Formula; Symmetry; System; observed; Theory; Remark; Conduction band minimum below the vacuum level [eV]
(0 0 1) Na2S surface; Pnma, No. 62; 8.3 Å film; -; DFT (PBEsol); -; 1.87
TiSTe; -; point defect V_Te⁰ in a sheet, under +3% of biaxial strain in its plane, 36-atom cell; -; HSE03; doubtful; 5.06
B4N3P; P3m1; (11-20) surface, 5.4 Å film; -; DFT-LDA; -; 4.23
BiSbTe3; P21/m, No. 11; 2D sheet, 1 layer; -; DFT-LDA; -; 4.52
gamma-InSe; -; 2D sheet, 1 layer; InSe (layered, R3m): electron affinity 4.45 eV (few layers); PBE+D3; -; 4.46
LiBO2; I-42d; (110) surface, 8.9 Å film; -; DFT (PBE); -; 1.01
SnO2; -; (100) slab, about 7 Å thick; -; r2SCAN+rVV10; -; 6.47
(11-20) Al2PAs surface; R3m, No. 160; 3.9 Å film; -; DFT-LDA; -; 3.94
CdZnCl4; -; 2D sheet; -; HSE03; -; 3.50
(0 0 1) Hf2S3O surface; P21, No. 4; 13.1 Å film; -; DFT (PBE); -; 3.84
NaAgO; I4/mmm; (110) surface, 6.6 Å film; -; PBE+D3; -; 2.17
(0 0 1) PtSnS surface; P213, No. 198; 9.2 Å film; -; HSE06 hybrid DFT; -; 4.37
W2Se3S; Cm; sheet, 1 layer; -; r2SCAN meta-GGA; doubtful; 3.74
Ge3Si3P4As2; -; 2D sheet; -; DFT (PBEsol); doubtful; 3.98
(1 1 0) VNbO4 surface; I41md, No. 109; 7.0 Å film; -; r2SCAN meta-GGA; -; 4.91
(11-20) Al2AsSb surface; R3m, No. 160; 8.5 Å film; -; PBEsol+D3(BJ); -; 4.22
(11-20) Cs2O surface; R-3m, No. 166; 10.7 Å film; Cs2O (R-3m): electron affinity 0.6 eV (n-type); r2SCAN meta-GGA; -; 1.21
antimonselite (Sb2Se3); -; 2D sheet, 2 layers; Sb2Se3 (Pnma): electron affinity 4.15 eV; PBE0@PBE; -; 3.81
delafossite AgInO2; R-3m; (11-20) surface, 6.6 Å film; -; optB88-vdW; -; 4.79
InGaSe2; Pm; sheet, 2 layers; -; DFT-LDA; -; 4.59
PbSiCTe; R3m, No. 160; 2D sheet, 1 layer; -; r2SCAN+rVV10; doubtful; 3.69
(11-20) GaAlP2 surface; P3m1, No. 156; 9.6 Å film; -; DFT-LDA; -; 4.06
(11-20) B3N2P surface; P3m1, No. 156; 5.5 Å film; -; DFT (PBEsol); -; 4.21
(11-20) ScZnAlO4 surface; R3m, No. 160; 8.0 Å film; -; DFT (PBE); -; 2.59